## tetrafluorogermane (GeF4) [C2/c]
vdW-DF-cx results
volume: 15.3 Å^3/atom
experiment: GeF4 (I-43m): volume = 16.50 Å³/atom (diffraction)

## lead lutetium oxide Pb2Lu2O5 [P4/mmm]
SOGGA results
volume: 15.9 Å^3/atom

## Mg2CdY3Cu3 [Amm2], -1.5% biaxial strain in the (001) plane
DFT (r2SCAN) results
volume: 20.7 Å^3/atom

## Ag2Ca3AsP3 [Cm]
DFT (r2SCAN) results
volume: 21.7 Å^3/atom

## magnesium mercury selenide MgHg3Se4 [Pc], +2% [001] uniaxial strain
DFT (r2SCAN) results
volume: 28.9 Å^3/atom

## V8Au [I4/mmm]
MACE-MPA-0 (machine-learned potential) results
volume: 13.8 Å^3/atom

## Nb7Mo [P4/mmm], +1.5% biaxial strain in the (110) plane
GFN1-xTB (tight binding) results
volume: 18.9 Å^3/atom

## calcium lanthanum selenide CaLaSe2 [P4/mmm], under biaxial strain of -1.5% in the (001) plane
DFT (PBEsol) results
volume: 25.8 Å^3/atom

## WSi4C5 [R3m]
DFT (PBEsol) results
volume: 10.8 Å^3/atom

## Cd8SeTe7 [Pmm2]
DFT (PBEsol) results
remark: doubtful: two programs disagree under PBEsol
volume: 33.1 Å^3/atom

## Ta-Mo compound Ta5Mo [Cmmm], P = 16 GPa
MACE-MPA-0 (machine-learned potential) results
volume: 16.8 Å^3/atom

## Li2MgCl2Br2 [Cmmm]
DFT (PBEsol) results
volume: 20.9 Å^3/atom

## Cu-Ag-Ni-Al compound CuAgNi2Al2 [Amm2]
EAM (force field) results
remark: doubtful: it relaxed to a cell whose proportions differ from the given one's by over 8%
volume: 14.4 Å^3/atom

## V-Cu compound VCu2 [Immm]
DFT (PBEsol) results
volume: 11.8 Å^3/atom

## monoclinic hafnium dioxide [P2_1/c]
PET-OMAD-S (machine-learned potential) results
volume: 11.3 Å^3/atom
experiment: volume = 11.53 Å³/atom (diffraction)

## tin titanium molybdenum sulfide SnTiMoS6 [P3m1]
rVV10 results
volume: 20.5 Å^3/atom